| formula | space group | system | functional | remark | result | observed |
|---|---|---|---|---|---|---|
| rhombohedral InAlN<sub>2</sub> | #160 | - | revPBE+D3(BJ) | - | hole effective mass (harmonic mean over directions) 0.364 m_0 | - |
| 2H-AlN | - | under uniaxial strain of +2% in the [11-20] direction | GGA-PBE | - | hole effective mass (harmonic mean over directions) 0.650 m_0; energy relative to the unstrained structure 4.016 meV per atom; uniaxial stress (tension positive) 6.076 GPa | - |
| rhombohedral B<sub>2</sub>PSb | #160 | - | r2SCAN+D4 | - | hole effective mass (harmonic mean over directions) 0.241 m_0 | - |
| zinc-blende GaP | F-43m | - | AM05 | - | hole effective mass (harmonic mean over directions) 0.212 m_0 | hole mass 0.6 m_e (single value) |
| ZB GaAs | - | under 4 GPa | GGA-PBE | - | hole effective mass (harmonic mean over directions) 0.081 m_0 | GaAs (zinc blende, F-43m) at ambient pressure: hole mass 0.5 m_e |
| cubic CdZn<sub>3</sub>O<sub>4</sub> | #215 | in the MgZn<sub>3</sub>O<sub>4</sub> lattice | GGA-PBE | - | hole effective mass (harmonic mean over directions) 0.240 m_0 | - |
| cubic CsAu | #221 | (110) plane strained biaxially by +1.2% | WC | - | hole effective mass (harmonic mean over directions) 0.119 m_0 | - |
| α-CaF<sub>2</sub> | - | - | GGA-PBEsol | - | hole effective mass (harmonic mean over directions) 1.906 m_0 | - |
| cubic BAs | #216 | (111) plane strained biaxially by -1.2% | PBE+D2 | - | hole effective mass (harmonic mean over directions) 0.235 m_0; energy relative to the unstrained structure 4.622 meV per atom; average in-plane stress (σ<sub>xx</sub> + σ<sub>yy</sub>)/2 (tensile > 0) -4.541 GPa | - |
| cadmium thiogallate (CdGa<sub>2</sub>S<sub>4</sub>) | - | under 3 GPa | TASK | - | hole effective mass (harmonic mean over directions) 0.498 m_0 | CdGa2S4 (I-4) at ambient pressure: hole mass 0.59 m_e (single crystal, 10 K, analysis of measured exciton spectra) |
| tetragonal K<sub>2</sub>PdBr<sub>4</sub> | #123 | under uniaxial strain of +3% in the [001] direction | LDA | doubtful | hole effective mass (harmonic mean over directions) 2.715 m_0 | - |
| cubic perovskite CsHgF<sub>3</sub> | - | under 5 GPa | r²SCAN | doubtful | hole effective mass (harmonic mean over directions) 0.819 m_0 | - |
| rock-salt SrS | - | - | GGA-PBE | - | hole effective mass (harmonic mean over directions) 0.523 m_0 | - |
| hexagonal PbS | #194 | - | LDA | - | hole effective mass (harmonic mean over directions) 0.203 m_0 | PbS (Fm-3m): hole mass 0.1 m_e (approximate) |
| trigonal ScCuS<sub>2</sub> | #156 | under uniaxial strain of +1.6% in the [0001] direction | LDA | - | hole effective mass (harmonic mean over directions) 0.373 m_0; energy relative to the unstrained structure 1.754 meV per atom; uniaxial stress (tension positive) 2.254 GPa | - |
| trigonal MgHgSe<sub>2</sub> | #156 | - | mBJ | - | hole effective mass (harmonic mean over directions) 0.333 m_0 | - |
| alpha-AlH<sub>3</sub> | - | under 20 GPa | GLLB-SC | - | hole effective mass (harmonic mean over directions) 0.691 m_0 | - |
| sphalerite-type CdTe | - | uniaxial ε_[111] = -3%, ε<sub>⊥</sub> = 0 | GGA-PBEsol | - | hole effective mass (harmonic mean over directions) 0.158 m_0; energy relative to the unstrained structure 7.245 meV per atom; uniaxial stress (tension positive) -2.097 GPa | unstrained CdTe (F-43m): hole mass 0.72 mₑ (of the heavy hole) |
| tetragonal GaAlSb<sub>2</sub> | #115 | (001) plane strained biaxially by +2.4% | PBEsol+D3(BJ) | doubtful: the gap is so narrow that the bands may be inverted | hole effective mass (harmonic mean over directions) 0.084 m_0 | - |
| KLaO2 | R-3m | - | rSCAN | doubtful | hole effective mass (harmonic mean over directions) 1.564 m_0 | - |
| trigonal GaBPSb | #156 | (0001) plane strained biaxially by +2% | GGA-PBEsol | - | hole effective mass (harmonic mean over directions) 0.219 m_0; energy relative to the unstrained structure 10.58 meV per atom; average in-plane stress (σ<sub>xx</sub> + σ<sub>yy</sub>)/2 (tensile > 0) 4.312 GPa | - |
| rock-salt BaSe | #225 | under 3 GPa | optB88-vdW | - | hole effective mass (harmonic mean over directions) 0.414 m_0 | - |
| trigonal Ga<sub>2</sub>AlN<sub>3</sub> | #156 | (0001) plane strained biaxially by +3% | r²SCAN | - | hole effective mass (harmonic mean over directions) 0.491 m_0; energy relative to the unstrained structure 27.87 meV per atom; average in-plane stress (σ<sub>xx</sub> + σ<sub>yy</sub>)/2 (tensile > 0) 12.96 GPa | - |
| wurtzite ZnO | #186 | (0001) plane strained biaxially by +0.8% | GGA-PBEsol | - | hole effective mass (harmonic mean over directions) 0.388 m_0; energy relative to the unstrained structure 0.927 meV per atom; average in-plane stress (σ<sub>xx</sub> + σ<sub>yy</sub>)/2 (tensile > 0) 1.720 GPa | unstrained ZnO (P63mc): hole mass 0.59 m_e (overall value) |
| trigonal YGaN<sub>2</sub> | #156 | ε<sub>biax</sub> = -2.25% in the (11-20) plane, all other strains zero | mBJ | doubtful | hole effective mass (harmonic mean over directions) 2.425 m_0 | - |
| antifluorite Li<sub>2</sub>Se | #225 | under 6 GPa | r2SCAN+SOC | - | hole effective mass (harmonic mean over directions) 0.558 m_0 | - |
| trigonal HfSiC<sub>2</sub> | #156 | (0001) plane strained biaxially by +0.8% | revPBE | - | hole effective mass (harmonic mean over directions) 1.411 m_0; energy relative to the unstrained structure 1.257 meV per atom; average in-plane stress (σ<sub>xx</sub> + σ<sub>yy</sub>)/2 (tensile > 0) 1.881 GPa | - |
| c-BN | - | (110) plane strained biaxially by -3% | GGA-PBE | - | hole effective mass (harmonic mean over directions) 0.532 m_0; energy relative to the unstrained structure 35.33 meV per atom; average in-plane stress (σ<sub>xx</sub> + σ<sub>yy</sub>)/2 (tensile > 0) -33.37 GPa | - |
| cubic Y<sub>3</sub>LuPt<sub>4</sub>Sb<sub>4</sub> | #215 | - | LDA | - | hole effective mass (harmonic mean over directions) 0.108 m_0; E<sub>mix</sub> (ref. YPtSb and LuPtSb, both F-43m) 0.663 meV per atom | - |
| 2H-AgGaO2 | P63/mmc | - | GGA-PBEsol | doubtful | hole effective mass (harmonic mean over directions) 1.390 m_0 | - |
| famatinite-type InGa3P4 | I-42m | - | GGA-PBEsol | - | hole effective mass (harmonic mean over directions) 0.200 m_0 | - |
| zinc-blende SiGe | F-43m | - | GGA-PBEsol | - | hole effective mass (harmonic mean over directions) 0.144 m_0 | - |